Computed values

orthorhombic V5Ir [Cmmm] / MACE-MPA-0 (machine-learned potential) / lowest zone-center optical phonon frequency (negative if imaginary) 142.5 cm^-1
Sn2S3Te [C2/m] / r2SCAN+D3(BJ) / highest Γ-point phonon frequency of the simulation cell 313.0 cm^-1
rhombohedral BaCaCuAl [R3m] / DFT-PBEsol / electron-phonon resistivity at 300 K 66.2 micro-ohm cm
tetragonal Sc2SbSe [P4/mmm], constrained to the In2SbSe lattice / DFT-HSE06 / computed Eg 0.00 eV
Po3Se2S4 [P1] / optB86b-vdW (remark: doubtful) / electron effective mass 0.27 m_0
triclinic HgGaBr4 [P-1] / GW (G₀W₀@r2SCAN) / computed min. direct gap 4.490 eV
monoclinic Co2B (dicobalt boride) [C2/m] / DFT-r2SCAN (remark: without LO-TO splitting) / highest phonon wavenumber at q = 0 (without LO–TO splitting) 723 cm^-1
monoclinic Al2B4As3PSb2 [Cm] / MVS / mh* (harmonic average over directions) 0.271 m_0
orthorhombic CaLaIrGa [Amm2] / DFT-HSE06 (remark: without LO-TO splitting) / highest phonon wavenumber at q = 0 (without LO–TO splitting) 199 cm^-1
α-cristobalite germanium oxide, biaxial ε∥ = -0.5%, (100) plane / revTPSS / computed min. direct gap 3.761 eV [measured: unstrained GeO2 (rutile, P42/mnm): band gap = 4.68 eV (10 K, optical absorption)]
GaAl6BN8 [P-4m2], +2% biaxial strain in the (001) plane / HSE06+BSE / 589 nm refractive index with excitonic contributions included 2.259
monoclinic H4ZnO2Br2 [C2/m] / DFT-HSE06 / formation enthalpy -1.05 eV/atom [measured: H4ZnO2Br2 (phase not stated): formation enthalpy = -220.9 kcal/mol (298 K)]
rhombohedral ThOHBr [R-3m], constrained to the ThOHCl lattice / r2SCAN+D3(BJ) / mean nearest-neighbor separation 2.457 Å / Br-site bond length averaged over the 7 nearest neighbours 3.036 Å
monoclinic Ca2ZnO3 [Cc] / DFT-PBEsol / static dielectric constant ε0 8.1
Ga3AlN4 [P-43m] / PET-OMat-S (machine-learned potential) / volume per atom 11.5 Å³ per atom
Nb2VS3 [R32] / SCAN / mean density of states in a window of roughly ±0.4 eV centred on EF 0.678 states/eV per atom / ΔE_mix vs. P-6m2 NbS and P-6m2 VS 23.41 meV atom⁻¹
trigonal SrCa2Mg6Sb6 [P-31m] / WC / computed Eg 0.89 eV
rhombohedral In4GaN5 [R-3m], constrained to the Sc4GaN5 lattice / DFT-HSE06 / computed min. direct gap 2.225 eV [measured: Ga0.2In0.8N (alloy, P63mc): band gap = 0.98 eV (film, 10 K, photoluminescence)]
cubic Ta3Pd [Pm-3n] / optB88-vdW / volume per atom 17.5 Å³ per atom
cubic BaTaO3 [Pm-3m] / AM05 / volume per atom 13.5 Å³ per atom
orthorhombic Fr3CsBr4F4 [Amm2] / DFT-HSE06 / formation enthalpy -1.83 eV/atom
tetragonal Cs2SrMnI5Br [I4mm] / DFT-HSE06 / highest Γ-point phonon frequency of the simulation cell 156.8 cm^-1 / maximum spin magnetic moment on a single atom 4.650 μ_B
MgAl2Se4 [P-42m] / DFT-PBEsol / orientationally averaged refractive index in the long-wavelength limit 2.389 / optical birefringence (extraordinary minus ordinary) -0.086
tetragonal MgCd3O4 [P-4m2] / WC / computed Eg 0.16 eV
Zn2GeSiAs4 [I-4] / PBE0 / computed Eg 2.12 eV
tetragonal YFe2Ga2C [P4/mmm] / DFT-HSE06 / elastic constant C33 238.5 GPa / elastic constant C44 116.3 GPa / Voigt-Reuss-Hill Poisson ratio ν_VRH 0.211 / longitudinal sound velocity vl (polycrystalline) 6.680 km/s / transverse acoustic velocity vT in polycrystalline form 4.045 km/s / Debye temperature (elastic) 561.2 K
orthorhombic Mg5S3SeTe [Imm2], strained +4.5% in shear between [100] and [010] / PET-OMat-S+D3(BJ) (machine-learned potential) / E(ε) − E(0) 1.687 meV atom⁻¹ / shear stress 0.485 GPa
tetragonal TiRuRh2 [P4/mmm], constrained to the TiRuNi2 lattice / DFT (LDA) / computed Eg 0.00 eV
tetragonal Sr4La2AlInO2 [I4/mmm] / MACE-MPA-0 (machine-learned potential) / elastic constant C44 39.58 GPa / Voigt-Reuss-Hill Poisson ratio ν_VRH 0.214 / longitudinal sound velocity vl (polycrystalline) 4.267 km/s / transverse acoustic velocity vT in polycrystalline form 2.572 km/s / Debye temperature (elastic) 283.1 K
Hf3MoC4 [Pmmm] / r2SCAN-L (remark: doubtful: it includes the strain energy of another functional's geometry) / formation enthalpy -0.82 eV/atom
monoclinic CaAl2O4 (calcium monoaluminate) [P2_1/m], biaxial ε∥ = -1.6%, (001) plane / DFT-HSE06 / lowest zone-center optical phonon frequency (negative if imaginary) 164.7 cm^-1
cubic La6Al2CO [Fm-3m] / mBEEF (remark: doubtful: the cell and its end members may not have kept one structure) / ΔE_mix vs. Pm-3m La3AlC and Pm-3m La3AlO -45.77 meV atom⁻¹